{"compound": "Hf3Pt3Ge2C", "space_group": "No. 119", "method": "PET-OMAD-S (machine-learned potential)", "remark": "without LO-TO splitting", "ω_max(Γ) [cm-1]": 249}
{"compound": "TiV2CN2", "space_group": "No. 156", "method": "AM05", "cell volume per atom [Å³ per atom]": 8.9}
{"compound": "ScOBr (scandium oxybromide)", "space_group": "No. 74", "measured": "ScOBr (Pmmn): volume 20.36 Å³/atom (293 K, diffraction)", "method": "BEEF-vdW", "cell volume per atom [Å³ per atom]": 21.8}
{"compound": "Li2SnGeSe2S2", "space_group": "No. 42", "method": "r²SCAN", "hole effective mass (harmonic mean over directions) [m₀]": 0.539}
{"compound": "Cs4Br2IClF4", "space_group": "Amm2", "method": "r²SCAN", "static εr": 8.7}
{"compound": "LiMgPtP", "space_group": "No. 216", "method": "PET-MAD-S 1.6 (machine-learned potential)", "remark": "without LO-TO splitting", "ω_max(Γ) [cm-1]": 361}
{"compound": "Pb2Zn2S3Se", "space_group": "No. 156", "method": "HSE06", "cell volume per atom [Å³ per atom]": 27.7}
{"compound": "HgZnSi2P4", "space_group": "No. 82", "method": "GGA-PBEsol", "elastic constant C13 [GPa]": 68.26, "elastic constant C33 [GPa]": 129.6, "elastic constant C44 [GPa]": 63.32, "ν (Hill average)": 0.269, "longitudinal sound velocity vl (polycrystalline) [km s⁻¹]": 5.723, "polycrystalline shear wave velocity [km s⁻¹]": 3.218}
{"compound": "Ag2TlPO4", "space_group": "No. 121", "method": "HSEsol", "calculated band gap [eV]": 3.14}
{"compound": "La2ScInN4", "space_group": "No. 123", "method": "GGA-PBEsol", "cell volume per atom [Å³ per atom]": 15.4}
{"compound": "Hf2AlB6", "space_group": "P6/mmm", "method": "LDA+SOC", "electronic density of states near the Fermi level (within about 0.2 eV) [states/eV per atom]": 0.142}
{"compound": "Ba2PtZn", "space_group": "No. 38", "method": "GGA-PBEsol", "ν (Hill average)": 0.285, "longitudinal sound velocity vl (polycrystalline) [km s⁻¹]": 2.367, "polycrystalline shear wave velocity [km s⁻¹]": 1.299, "θD from the mean sound velocity [K]": 137.1}